Simulation summary

crystal  symmetry  case  functional  remark  result  measured
La4Au4O11(OH)  P1  -  DFT-r2SCAN  -  magnetic moment 0.0 μB per atom  -
monoclinic NaCuSe2  P2_1/c, monoclinic  (001) facet  DFT-r2SCAN  -  ionization energy 3.4 eV  -
tetragonal NaGaGeS4  I-4, tetragonal  -  r2SCAN+rVV10  -  formation energy per atom -0.8 eV atom⁻¹  -
B33 HfPt  -  -  r2SCAN+rVV10  -  formation energy per atom -1.2 eV atom⁻¹  formation enthalpy -226 kJ/mol, or -1.171 eV/atom (experimental value quoted from Gachon et al.)
ZrNi4As2  P42/mnm  -  DFT-r2SCAN  -  bulk modulus B_0 187 GPa  -
Ba2SrTi2O7  I4mm  -  DFT-HSE06  -  calculated direct band gap 3.49 eV  -
triclinic CdSnGeAsP  P1, triclinic  -  DFT-r2SCAN  -  magnetic moment 0.0 μB per atom  -
Tl2CdSnTe4  I-42m  (110) surface  r2SCAN+rVV10  about 1.0 eV more on a face of like energy  semilocal EA 3.78 eV; IE (semilocal DFT) 4.02 eV  -